Calculations on NaHTi2O5 (Cm) with r²SCAN yield a computed smallest direct gap of 0.675 eV.
With GGA-PBE, we obtain for Ir2ZnB2 (I4/mmm) ((001) in-plane biaxial strain of -1.2%) a volume of 11.2 Å³/atom. Measurements on unstrained Ir2ZnB2 (I4/mmm) find a volume of 11.08 Å³/atom (diffraction).
Calculations on HfZr2TaSe8 (P2/m) (uniaxial strain ∥ [001]: -3.6%) with PBE+D3(BJ) yield a distance from selenium to the furthest atom in its first coordination sphere of 2.674 Å and an average Poisson strain of 0.366 %.
With MACE-MPA-0 (machine-learned potential), we obtain for Ta5NbC6 (Cmmm) a lowest optical-branch frequency at the BZ center (negative for an imaginary mode) of 114.0 cm-1.
Calculations on GdVO4 (I41/amd) (+2% biaxial strain in the (110) plane, other dimensions held) with GGA-PBE yield an average nearest-neighbor distance ⟨dNN⟩ of 1.846 Å, a shortest V–neighbor distance in the first coordination shell of 1.734 Å and a distance from vanadium to the furthest atom in its first coordination sphere of 1.734 Å.
With Stillinger-Weber (force field), we obtain for ordered Cd0.625Hg0.375Te (Pm) (Pm configuration, 33% heteroatomic pairs) a volume of 33.9 Å³/atom.
With GGA-PBE, we obtain for Li4CoF7 (F-43m) ((001) in-plane biaxial strain of +0.75%) a volume of 12.2 Å³/atom.
With PET-MAD-S 1.6 (machine-learned potential), we obtain for BeHgZn6S8 (P3m1) a K0 of 74 GPa.
With MEAM (force field), we obtain for hexagonal close-packed iridium a Hill shear modulus of 222.0 GPa, a VRH-averaged elastic modulus E of 555.4 GPa and an energy relative to fcc of 39.87 meV per atom. In the lab, Ir (fcc, Fm-3m) shows a shear modulus of 210 GPa (298 K, annealed) and a Young's modulus of 524 GPa.
Calculations on RuCuAl (F-43m) (-1.5% biaxial strain in the (111) plane) with PET-MAD-S 1.6 (machine-learned potential) (remark: without LO-TO splitting) yield a highest phonon wavenumber at q = 0 (without LO–TO splitting) of 293 cm-1.
Calculations on ZrSi3O8 (P2/m) with RPBE (remark: doubtful: it includes the strain energy of another functional's geometry) yield an E_f of -2.38 eV atom⁻¹.
With PET-OMat-S (machine-learned potential), we obtain for ordered NiGe0.5Si0.5 (Pmn2_1) (uniaxial strain ∥ [100]: +1.5%) a volume of 12.9 Å³/atom.